Computed values

| compound | space group | system | method | remark | result | experiment |
|---|---|---|---|---|---|---|
| SiGe3O8 | C2 | +3% [100] uniaxial strain, lateral dimensions fixed | PBEsol | - | CBM effective mass 0.51 m0 | - |
| Ta2I2F11 | C2 | - | r²SCAN+D3(BJ) | doubtful | lattice parameter a 13.30 Å; length of lattice vector b 8.467 Å; c-axis lattice parameter 4.920 Å | - |
| alpha-quartz GeO2 | P3221 | - | LAK | - | volume per atom 13.9 Å3/atom | volume 13.54 Å³/atom (298 K, diffraction) |
| wurtz-stannite Li2CdSnS4 | - | - | PBE | - | hole effective mass m_h* harmonically averaged over directions 0.796 m0 | - |
| CoPt2Ni | R-3m | - | PET-OMat-S (machine-learned potential) | - | E_form -0.06 eV per atom | - |
| PbMnS3 | P63mc | - | MACE-MPA-0 (machine-learned potential) | - | E_form -0.43 eV per atom | - |
| Cd5S2SeTe2 | R3m | +2% biaxial strain in the (0001) plane | PBEsol | - | calculated bandgap 0.00 eV | - |
| SnGeN2 | P21/c | - | SevenNet-0 (machine-learned potential) | - | Voigt–Reuss–Hill shear modulus 16.05 GPa; Hill-averaged Young's modulus 41.55 GPa; ν_VRH 0.295; speed of sound (longitudinal, polycrystalline) 3.183 km/s; transverse elastic wave velocity in the polycrystal 1.718 km/s; Debye temperature derived from elastic moduli 223.1 K | - |
| Ti3Co3PbSi2 | P-62m | - | optB86b-vdW | - | electronic DOS in a window of about ±0.2 eV centered on the Fermi energy 0.773 states/eV per atom | - |
| Pb3Ta2O8 | C2 | - | PBE | - | hole effective mass m_h* harmonically averaged over directions 1.310 m0 | - |
| Cd2SSe | Cm | +3% shear, axes [100] and [010] | r2SCAN | - | hole effective mass m_h* harmonically averaged over directions 0.339 m0; E(ε) − E(0) 1.086 meV/atom; tangential stress 0.424 GPa | - |
| FePtPdNi | Pmmm | external pressure of 16 GPa | PBEsol | - | magnetization M 1.14 μ_B/atom | - |
| ZnSiN2 | R-3m | - | LDA | - | volume per atom 8.3 Å3/atom | - |
| theta-Ni2Si | P63/mmc | - | PBEsol | - | electronic DOS in a window of about ±0.2 eV centered on the Fermi energy 0.569 states/eV per atom | - |
| InGa7Se8 | P3m1 | -1.5% biaxial strain in the (0001) plane | PBE+D3(BJ) | - | lattice parameter a 3.750 Å; c-axis lattice parameter 32.23 Å; ρ 5.222 g/cm3; nearest-neighbor distance averaged over all atoms 2.478 Å; minimum first-shell distance around Se 2.468 Å; d_max from Se to its first coordination shell 2.603 Å | - |
| Fe2Si3 | P-4c2 | - | HSE06 | - | calculated direct gap E_g,dir 0.888 eV | - |